First-principles data

LaTiTaO6 (Pna2_1, No. 33) was studied in r2SCAN meta-GGA, where its magnetic moment equals 0.0 μB per atom. CuBr2 (copper(II) bromide) (C2/m, No. 12) was studied in r²SCAN+rVV10, where its volume equals 25 Å³ per atom. As measured, CuBr2 (C2/m) has a volume of 25.58 Å³/atom (293 K, diffraction).